First-principles data

Ca3GaN3 [P63/m] by r²SCAN → calculated least direct gap 1.51 eV
CaPbTeO6 [P312] by HSE → calculated least direct gap 3.60 eV
cubic Cs2AgSbBr6 by HSE → calculated least direct gap 2.66 eV
FeO2 [P42/mnm] by HSE → calculated least direct gap 2.31 eV
Ac2MgO4 [Cmce] by r²SCAN → calculated least direct gap 3.16 eV
LiAlSe2 [Pna21] by HSE → calculated least direct gap 4.17 eV [measured: band gap 3.6 eV (powder, optical band gap)]
HgBeO2 [P42/mmc] by HSE → calculated least direct gap 2.01 eV
AcSBr [Pnma] by HSE → calculated least direct gap 3.87 eV
LiClO3 [C2/m] by HSE → calculated least direct gap 7.51 eV
BaNdAgS3 [Cmcm] by HSE (remark: 4f levels left out) → calculated least direct gap 2.71 eV
Cs4Rb6Cd2O7 [P-1] by r²SCAN → calculated least direct gap 1.25 eV
GeO2 [Pnma] by HSE → calculated least direct gap 4.56 eV [measured: GeO2 (rutile, P42/mnm): band gap 4.68 eV]